formula & space group & system & method & remark & theoretical E$_{g}$ [eV] & lab value \\
\hline
NiPt$_{4}$Mo$_{2}$Si$_{5}$ & Pm, #6 & - & LDA & - & 0.00 & - \\
ordered Ta$_{0.5}$Nb$_{0.5}$Ru & P4/mmm, #123 & -1.5% biaxial strain in the (100) plane & PBE & - & 0.00 & - \\
VTi$_{2}$HfSe$_{8}$ & Pmmm, #47 & - & HSE06 & - & 0.00 & - \\
ordered AlSe$_{0.625}$S$_{0.375}$ & Pm, #6 & - & HSE06@PBE & - & 1.88 & - \\
NiCoMn$_{2}$ & P2/m, #10 & +1.2% biaxial strain in the (001) plane & PBEsol & - & 0.00 & - \\
SnSi3CGe3 & Pmm2 & - & LDA & doubtful: the gap is so narrow that the bands may be crossed or inverted & 0.07 & - \\
SnCuInAg & Pm, #6 & -1% uniaxial strain along [001] & LDA & - & 0.00 & - \\
hexagonal GaInO$_{3}$ & P6$_{3}$/mmc, #194 & at 1.5 GPa & HSE06@PBE & - & 3.20 & GaInO3 (β-Ga2O3 type, C2/m) at ambient pressure: band gap 3.3 eV (approximate) \\
Ta$_{2}$LiRbO$_{6}$ & R3, #146 & on the lattice of KLiTa2O6 & HSE06@PBE & - & 4.63 & - \\
HfSSe & P2/m, #10 & -0.5% uniaxial strain along [001] & GW (G0W0 from LDA) & - & 0.89 & - \\
ordered ZnSe$_{0.5}$Te$_{0.5}$ & P2, #3 & - & HSE06@PBE & - & 1.28 & ZnSe0.5Te0.5 (alloy, F-43m): band gap 2.3 eV \\
SnZrO$_{4}$ & Cmmm, #65 & -3% biaxial strain in the (010) plane & HSE06 & - & 4.33 & - \\
ZnCd$_{4}$SeS$_{4}$ & Cm, #8 & -1.2% uniaxial strain along [010] & HSE06@PBE & - & 1.90 & - \\
Zr3N2 & R-3c & -1.5% biaxial strain in the (10-10) plane, other dimensions held & r2SCAN & - & 0.00 & - \\
ordered NiSe$_{0.5}$S$_{0.5}$ & P-6m2, #187 & - & PBEsol & - & 0.00 & - \\
GaCuBaP$_{2}$ & I-4m2, #119 & - & PBE & - & 0.00 & - \\
CrAgS$_{2}$ & P-3m1, #164 & on the lattice of NaCrS2 & r2SCAN & - & 0.70 & - \\
delafossite InCuO$_{2}$ & R-3m, #166 & -3% uniaxial strain along [0001], other dimensions held & HSE06 & - & 1.79 & - \\
Al$_{2}$Zr$_{5}$C$_{3}$ & R-3m, #166 & +1.5% uniaxial strain along [11-20] & r2SCAN & - & 0.00 & - \\
VC & Fm-3m, #225 & on the lattice of TaC & PW91 & - & 0.00 & unstrained VC (NaCl type, Fm-3m): band gap 0 eV (a metal, no gap) \\
wurtzite ZnS & P6$_{3}$mc, #186 & -3.6% biaxial strain in the (11-20) plane & GW (G0W0 from PBE) & - & 3.33 & unstrained ZnS (2H, P63mc): band gap 3.91 eV (2 K, gap at Gamma) \\
ordered AlAs$_{0.5}$Sb$_{0.5}$ & P3m1, #156 & -1% biaxial strain in the (0001) plane & PBE+D2 & - & 0.38 & - \\
AlInSc$_{2}$N$_{4}$ & P2/m, #10 & -1% biaxial strain in the (001) plane & GW (G0W0 from PBE) & - & 2.50 & - \\
TiHfPbSrO$_{6}$ & I-4, #82 & -2% biaxial strain in the (100) plane & PBE & - & 2.49 & - \\
TaLaO$_{4}$ & P-4m2, #115 & - & GW (G0W0 from PBE) & - & 3.28 & - \\
ordered Ga$_{0.5}$In$_{0.5}$N & P3m1, #156 & - & LDA & - & 0.35 & Ga0.5In0.5N (alloy, wurtzite, P63mc): band gap 1.75 eV (film, 295 K, optical absorption) \\
marcasite-type RuSb2 & Pnnm & - & rev-vdW-DF2 & doubtful: the gap is so narrow that the bands may be crossed or inverted & 0.07 & band gap 0.29 eV (marcasite, single crystal, electrical resistivity) \\
ordered GaSe$_{0.5}$S$_{0.5}$ & - & free-standing 2D crystal, +1% uniaxial strain along a shortest lattice vector & HSE06 & - & 2.86 & - \\
GeHfO$_{3}$ & Amm2, #38 & - & HSE03 & - & 3.32 & - \\
RuNbO$_{4}$ & Cmmm, #65 & - & r2SCAN+D3(BJ) & - & 0.00 & - \\
ZnPdP$_{4}$ & Pc, #7 & -2% uniaxial strain along [001] & PBE & - & 0.36 & - \\
GaNiLi & P-62m, #189 & - & MS2 & - & 0.00 & - \\